DFT results

1. cubic TiVFeCo [F4̄3m], -1.6% biaxial strain in the (001) plane: DFT-r2SCAN volumetric mass density 7.171 g/cm³, avg. NN distance r_NN 2.524 angstrom, distance from vanadium to the closest atom in its first coordination shell 2.524 angstrom, distance from V to its farthest first-shell neighbor 2.524 angstrom, out-of-plane strain normal to (001) 1.119 %
2. tetragonal CoGaAl [P4₂/mmc]: DFT-r2SCAN density of states N(E) averaged over approximately E_F ± 0.2 eV 0.463 states/eV per atom
3. tetragonal Ba₂ZrGeO₆ [P4/mmm], P4/mmm order with 33% unlike pairs: HSE12 theoretical band gap E_g 4.0 eV
4. Au2CdSnS4 [Pmn21]: PET-OMat-S (machine-learned potential) (remark: without LO-TO splitting) maximum zone-center phonon frequency (no LO-TO splitting) 335 cm-1
5. rhombohedral ZnAl₂SnO₆ [R3], R3 order with 100% unlike pairs: DFT-r2SCAN volume per atom 10 A^3/atom
6. tetragonal OF₂ [P4₂/mnm]: DFT (LDA) (remark: doubtful: it includes the strain energy of another functional's geometry) ΔE_f 0.3 eV per atom
7. In3GaTe2S2 [F222], at 6 GPa: DFT-r2SCAN (remark: doubtful: the k-mesh, or the interpolation on it, may be too coarse) a-axis lattice constant 6.849 angstrom, lattice constant b 10.39 angstrom, c 10.89 angstrom, volumetric mass density 6.289 g/cm³, distance from gallium to the closest atom in its first coordination shell 3.169 angstrom, distance from Ga to its farthest first-shell neighbor 3.425 angstrom
8. trigonal Al₂Ga₂N₃As [P3m1], -1.2% uniaxial strain along [0001]: OFR2 volume per atom 13 A^3/atom
9. BeCaO2 [I-42d]: DFT-HSE06 volume per atom 10 A^3/atom
10. orthorhombic MgAl₂O₄ [Cmcm], +2.4% biaxial strain in the (001) plane: DFT-HSE06 theoretical direct gap E_g,dir 6.713 eV
11. rhombohedral CaGeS₂O₈ [R3̄m]: DFT-r2SCAN m_h* (harmonic average over directions) 1.375 m₀
12. rhombohedral TlGaF₆ [R3̄], +3% biaxial strain in the (0001) plane, other dimensions held: PET-OMAD-S+D3(BJ) (machine-learned potential) E_strain 3.744 meV/atom, average of the two in-plane principal stresses (tension taken as positive) 1.394 GPa
13. monoclinic Ru₄NiGe₅ [C2/m]: DFT-r2SCAN ΔE_f -0.1 eV per atom
14. rhombohedral TiWCo₉Cu [R3m]: DFT-r2SCAN (remark: doubtful) volume per atom 11 A^3/atom
15. cubic ordered Hf₀.₅Zr₀.₅Co₂ [F4̄3m]: HSE12s+SOC density of states N(E) averaged over approximately E_F ± 0.2 eV 0.659 states/eV per atom
16. Nb8Mn [I4/mmm]: DFT-HSE06 density of states N(E) averaged over approximately E_F ± 0.2 eV 0.933 states/eV per atom
17. orthorhombic AgMnSnSe₄ [Imma]: DFT-HSE06 (remark: doubtful) volume per atom 25 A^3/atom
18. trigonal TaPt₂Se₃Te₃ [P3m1]: r2SCAN+D3(BJ) volumetric mass density 9.072 g/cm³, avg. NN distance r_NN 2.616 angstrom, a-axis lattice constant 3.792 angstrom, c 17.50 angstrom, ⟨d_NN⟩ (Ta site, 6-fold coordination) 2.729 angstrom
19. tetragonal HfTa₂WO₁₀ [P4], at 10 GPa: SCAN volume per atom 12 A^3/atom
20. orthorhombic ordered Sn₀.₇₅Ge₀.₂₅O₂ [Immm], -2.4% biaxial strain in the (001) plane: DFT-HSE06 (remark: doubtful: two programs disagree under PBEsol) E_strain 27.32 meV/atom
21. tetragonal BaSrZn₂Cl₈ [I4̄]: DD-r2SCANH theoretical band gap E_g 7.7 eV
22. tetragonal Sc₂Pd₃Ag [P4mm]: DFT-r2SCAN volume per atom 17 A^3/atom
23. cubic CH₄ [I4̄3m], at 1 GPa: DFT (LDA) (remark: doubtful: the pseudopotential, basis or grid may have caused an error) m_h* (harmonic average over directions) 1.275 m₀
24. monoclinic CoPS [P2₁/c]: PET-OMat-S (machine-learned potential) volume per atom 14 A^3/atom
25. rhombohedral Ca₂InSbO₆ [R3]: RS-DDH theoretical direct gap E_g,dir 4.613 eV [experiment: Ca2InSbO6 (P21/c): band gap = 4.5 eV (powder, diffuse reflectance)]
26. tetragonal ScRh [P4/mmm]: DFT-r2SCAN C44 57.59 GPa, Hill-averaged Poisson ratio 0.320, polycrystalline longitudinal sound velocity 5.592 km s⁻¹, shear sound speed (polycrystalline) 2.878 km s⁻¹, θ_D from the mean sound velocity 376.6 K [experiment: ScRh (CsCl type, Pm-3m): Debye temperature = 409 K (calorimetric, extrapolated to 0 K)]
27. tetragonal ScRhSnAl₄ [P4/mmm]: MS0 ΔE_f -0.6 eV per atom
28. orthorhombic Ti₃C₂N [Immm], at 6 GPa: DFT-r2SCAN a-axis lattice constant 3.019 angstrom, lattice constant b 4.264 angstrom, c 9.069 angstrom, volumetric mass density 5.167 g/cm³, avg. NN distance r_NN 2.130 angstrom, distance from carbon to the closest atom in its first coordination shell 2.129 angstrom
29. monoclinic Mn₂NbVO₈ [P2/m]: AM05 magnetization M 0.5 μB per atom
30. orthorhombic ZrAgAl [Imma]: AM05 ΔE_f -0.3 eV per atom
31. cubic VTaMoIr [F4̄3m]: DFT-HSE06 theoretical band gap E_g 0.0 eV
32. tetragonal CsK₂MnS₄ [I4̄2m]: DFT-r2SCAN (remark: doubtful) m_h* (harmonic average over directions) 2.629 m₀